First-principles data

DFT-PBE predicts that the point defect Bi_Mo (site 2 of 3) in Mo3WS8 in #25 (1 out of 6) (remark: doubtful: it includes the strain energy of another functional's geometry) has a ΔE_sub of 6.3 eV. PET-MAD-S 1.6 (machine-learned potential) predicts that the point defect Nb_Se^0 (site 2 of 4) in W3NbSe8 in #25 (24-site supercell, all Δμ = 0 relative to the elemental phases) (remark: doubtful: it includes the strain energy of another functional's geometry) has a formation energy of 3.0 eV. DFT-PBE gives the (001) surface plane of NiPdGeSi in #11 (slab thickness = 6.0 Å) (remark: doubtful: it includes the strain energy of another functional's geometry) a surface formation energy of 1.2 J/m². DFT-PBEsol gives the (001) surface plane of Pt2Mo-type Ni2V (slab thickness = 3.8 Å) a work function Φ of 5.1 eV. DFT-PBE predicts that the point defect Hf_Ta in AlB2-type TaB2 in #191 (+0.75% (0001) epitaxial strain, dopant fraction 1/8) has an average DOS within approximately ±0.4 eV of the Fermi level of 0.313 states/eV per atom. rVV10 gives a neutral W-on-Se antisite (next to 3 Mo) in WMoSe4 in P-6m2 (24-atom cell, from the pure elements) a formation energy of 5.6 eV. r2SCAN+D3(BJ) predicts that Mg4TeSe3 in P-43m has an orientationally averaged effective hole mass (harmonic average) of 0.540 m_e. HSEsol gives Mg4SeSTe2 in #6 a calculated bandgap of 2.6 eV. PET-OMAD-S (machine-learned potential) predicts that CuRu3 in #187 has a lowest Γ-point phonon frequency excluding acoustic modes (imaginary reported as negative) of 110.9 cm⁻¹. HSE06@PBE predicts that a slab cut parallel to the (10-10) plane of ZnO (roughly 14 Å in thickness, outermost Zn sites occupied by Cd) has a calculated bandgap of 2.0 eV. DFT (r2SCAN) gives a neutral O interstitial in RbAsF6 in R-3 (24-atom cell) a displacement d_max of the most displaced host atom of 0.913 Å. DFT-PBE gives anti-Ruddlesden-Popper Ca4Sb2O in #139 a conduction-band effective mass of 0.22 m_e. DFT-PBEsol predicts that the (110) surface plane of CsCl-type MnNi (slab thickness = 8.1 Å) has an average DOS within approximately ±0.2 eV of the Fermi level of 0.622 states/eV per atom, a spin polarisation of the electronic states near the Fermi level of -22.38 % and a maximum atom-resolved spin moment of 3.511 Bohr magnetons. PET-MAD-S 1.6 (machine-learned potential) predicts that Si8GeCSn6 in Cm has a B0 of 68 GPa. DFT-PBE predicts that wurtzite CdTe in P63mc has a calculated bandgap of 0.6 eV. Measurements on CdTe (P63mc) find a band gap of 1.47 eV (film, UV-Vis absorption). DFT-PBE predicts that the point defect Va_Al^0 in AlZn in #166 (calculated in a cell of 50 atoms) (remark: doubtful: the k-mesh, or the interpolation on it, may be too coarse) has an average DOS within approximately ±0.4 eV of the Fermi level of 0.349 states/eV per atom. DFT (r2SCAN) gives PbSiCS in #160 (remark: doubtful) an orientationally averaged effective hole mass (harmonic average) of 0.786 m_e. DFT-PBEsol predicts that the (101) surface of Ni2TlSe2 in I4/mmm (11.0 Å film) has a calculated bandgap of 0.0 eV. In the lab, bulk Ni2TlSe2 (I4/mmm) shows a band gap of 0 eV (a metal, no gap). DFT (r2SCAN) predicts that Al2AsBi in #160 has a calculated minimum direct band gap of 0.247 eV. rev-vdW-DF2 predicts that the (110) surface plane of tetragonal GaAgS2 (slab thickness = 10.0 Å) has an ionisation energy of 6.1 eV. DFT-PBEsol predicts that the point defect Cd_Al (next to 10 Al and 2 Ni) in Al3Ni in #65 (1 out of 24) has a ΔE_sub of 0.9 eV. DFT-PBEsol gives B2 CeTe an average DOS within approximately ±0.2 eV of the Fermi level of 3.836 states/eV per atom, a mean Fermi speed of 1.046 10⁵ m/s, a spin polarisation of the electronic states near the Fermi level of 77.96 % and a maximum atom-resolved spin moment of 0.907 Bohr magnetons. Experiment gives CeTe (Fm-3m) an ordered moment of 0.3 μB (for Ce). HSE06@PBE predicts that the (110) surface plane of rock-salt YN in #225 (slab thickness = 20.8 Å) (remark: doubtful: the step to a band edge, which was taken from another method's bands, may not hold here) has a calculated minimum direct band gap of 1.243 eV. Measurements on bulk YN (Fm-3m) find a smallest direct gap of 1.45 eV (powder, optical absorption edge). optB88-vdW predicts that a slab cut parallel to the (010) plane of Pt2GeSi (~12 Å thick, indexed on the ordered crystal's axes) has a work function Φ of 4.9 eV. DFT-PBE gives the (100) surface of LaRhGe3 in I4mm (4.5 Å film) a work function Φ of 4.2 eV. PBE+D3(BJ) gives GaIn3Se3S in #156 a lattice parameter along the a axis of 3.918 Å and a cell parameter along the c axis of 16.40 Å. hybrid DFT (HSE06) gives a two-dimensional crystal of GaTiCl6 in #146 (1-layer) a magnetic moment per atom of 0.1 μB/atom. DFT-PBEsol predicts that a two-dimensional crystal of Bi4Sb2Te9 has a lattice parameter along the a axis of 4.297 Å, a b of 22.38 Å, a mean nearest-neighbor separation of 3.030 Å, a separation of the outermost nuclei along the surface normal of 7.547 Å and a mean bond length at the Te site for 3-fold coordination of 3.070 Å. PET-MAD-S 1.6 (machine-learned potential) gives the point defect Si_Ge^0 (site 8 of 9) in Ge3Si in #8 (36-atom supercell, Ge-rich conditions) a formation energy of 0.0 eV. DFT-PBE gives the point defect Ga_Si (next to 2 Nb, 6 Si and 4 Ta) in TaNbSi2 in #25 (25% Ga doping) an average DOS within approximately ±0.4 eV of the Fermi level of 0.418 states/eV per atom. PBE0@PBE gives NbYO4 in #13 a calculated bandgap of 6.1 eV. Experiment gives NbYO4 (C2/c) an optical gap of 4.4 eV (luminescence excitation spectrum). DFT-PBEsol gives the (10-10) surface plane of MnCo in #166 (slab thickness = 4.2 Å) (remark: doubtful) a mean nearest-neighbor separation of 2.201 Å, a distance between the top and bottom atomic planes of the slab of 2.788 Å and a shortest interatomic distance d_min of 2.128 Å.